r2SCAN gives RuSi (Pnma) an electronic density of states near the Fermi level (within about 0.2 eV) of 0.651 states/eV per atom, a G_Hill of 115.7 GPa, a Young's modulus E in the Hill approximation of 298.6 GPa, a Poisson's ratio (Voigt–Reuss–Hill average) of 0.290, a speed of sound (longitudinal, polycrystalline) of 7.011 km s⁻¹ and an isotropic aggregate VS of 3.810 km s⁻¹.
LAK gives V3S4Se2 (P3m1) an electronic density of states near the Fermi level (within about 0.2 eV) of 0.439 states/eV per atom, a near-EF spin polarization of 86.92 % and a largest single-site spin moment (m_max) of 1.242 Bohr magnetons.
WC gives SnPt2Y2 (Immm) an electronic density of states near the Fermi level (within about 0.2 eV) of 0.673 states/eV per atom.
OFR2 predicts that In2CoZr6 (P-62m) has an electronic density of states near the Fermi level (within about 0.2 eV) of 1.293 states/eV per atom.
LDA (VWN) predicts that LaAuSb (P3m1) has an electronic density of states near the Fermi level (within about 0.2 eV) of 0.601 states/eV per atom and an average band velocity magnitude at EF of 3.981 10⁵ m/s.
r2SCAN+rVV10 gives CuAuBa2P2 (P-6m2) an electronic density of states near the Fermi level (within about 0.2 eV) of 0.140 states/eV per atom.
rSCAN predicts that LaNi2Ge (R-3m) (remark: doubtful: the average over energy may be far from the value at the Fermi level itself, and can even change the other way) has an electronic density of states near the Fermi level (within about 0.2 eV) of 0.669 states/eV per atom.
PBEsol+SOC predicts that ordered Ta0.5Nb2.5Ir (I4/mmm) has an electronic density of states near the Fermi level (within about 0.2 eV) of 0.839 states/eV per atom.
PBEsol gives Co2MnMg (P4/mmm) ((001) biaxial strain, ε = -2.25%) an electronic density of states near the Fermi level (within about 0.2 eV) of 0.736 states/eV per atom, an average band velocity magnitude at EF of 2.141 10⁵ m/s, a near-EF spin polarization of 70.06 %, a largest single-site spin moment (m_max) of 1.916 Bohr magnetons, a strain energy Es of 8.779 meV atom⁻¹ and a mean in-plane stress (negative in compression) of -5.291 GPa.
r2SCAN gives GaAl4N2Sb3 (I-4m2) an electronic density of states near the Fermi level (within about 0.2 eV) of 0.350 states/eV per atom.
rev-vdW-DF2 predicts that SnTl2STe2 (P3m1) has an electronic density of states near the Fermi level (within about 0.2 eV) of 0.742 states/eV per atom.
PBEsol predicts that Mo5Ta (Cmmm) (P = 15 GPa) has an electronic density of states near the Fermi level (within about 0.2 eV) of 0.492 states/eV per atom.
HSE06 gives AlCa3 (P4/mmm) (keeping the Ca3Mg lattice) (remark: doubtful) an electronic density of states near the Fermi level (within about 0.2 eV) of 1.006 states/eV per atom.
r2SCAN gives CuRuIrTi (Pmmm) an electronic density of states near the Fermi level (within about 0.2 eV) of 0.950 states/eV per atom, an average band velocity magnitude at EF of 3.250 10⁵ m/s, a Drude plasma energy ħω_p averaged over directions of 5.323 eV and a product of resistivity and electron mean free path, averaged over directions of 7.853 10⁻¹⁶ Ω m².
PBEsol gives WZr2C2 (R3m) an electronic density of states near the Fermi level (within about 0.2 eV) of 0.434 states/eV per atom, a G_Hill of 111.1 GPa, a Young's modulus E in the Hill approximation of 285.2 GPa, an elastic stiffness c11 of 373.7 GPa, an elastic stiffness c12 of 115.3 GPa and an elastic stiffness c13 of 149.5 GPa.
r2SCAN+D3(BJ)-ATM predicts that Cu5Ge (R32) has an electronic density of states near the Fermi level (within about 0.2 eV) of 0.271 states/eV per atom.
HSE12+SOC gives NbZrHfTe6 (P3m1) an electronic density of states near the Fermi level (within about 0.2 eV) of 0.315 states/eV per atom.
r2SCAN predicts that Ru2WTa2 (I4mm) has an electronic density of states near the Fermi level (within about 0.2 eV) of 1.302 states/eV per atom, a Drude plasma energy ħω_p averaged over directions of 4.211 eV, a basal-plane Drude plasma energy ħω_p of 4.255 eV, a Drude plasma energy ħω_p along the c axis of 4.121 eV, a product of resistivity and electron mean free path, averaged over directions of 8.675 10⁻¹⁶ Ω m² and a (ρλ)_ab of 8.578 10⁻¹⁶ Ω m².
vdW-DF predicts that Ta2Se (P4/nmm) (+3% biaxial strain in the (001) plane, other dimensions held) has an electronic density of states near the Fermi level (within about 0.2 eV) of 0.590 states/eV per atom, a strain energy Es of 30.61 meV atom⁻¹ and a mean in-plane stress (negative in compression) of 7.618 GPa.
WC gives Al6NbTi (Cmmm) an electronic density of states near the Fermi level (within about 0.2 eV) of 0.321 states/eV per atom.
r2SCAN predicts that CuAu2Pt3 (P-3m1) (uniaxial [1-100] strain of -1.5%, laterally clamped) has an electronic density of states near the Fermi level (within about 0.2 eV) of 0.477 states/eV per atom, a strain energy Es of 3.802 meV atom⁻¹ and a tension-positive uniaxial stress of -5.429 GPa.
r2SCAN gives InPdPtSc (F-43m) (-3.6% equibiaxial strain in (111), other strain components zero) an electronic density of states near the Fermi level (within about 0.2 eV) of 0.427 states/eV per atom, an average band velocity magnitude at EF of 7.114 10⁵ m/s, a strain energy Es of 53.84 meV atom⁻¹ and a mean in-plane stress (negative in compression) of -15.11 GPa.
HISS gives Ru4Mo3Ti (P-6m2) an electronic density of states near the Fermi level (within about 0.2 eV) of 0.689 states/eV per atom.
r2SCAN gives D03 GaFe3 an electronic density of states near the Fermi level (within about 0.2 eV) of 0.947 states/eV per atom, an average band velocity magnitude at EF of 2.910 10⁵ m/s, a near-EF spin polarization of -65.47 % and a largest single-site spin moment (m_max) of 2.719 Bohr magnetons. In experiments on it, the ordered moment is 2.5 μB (for Fe).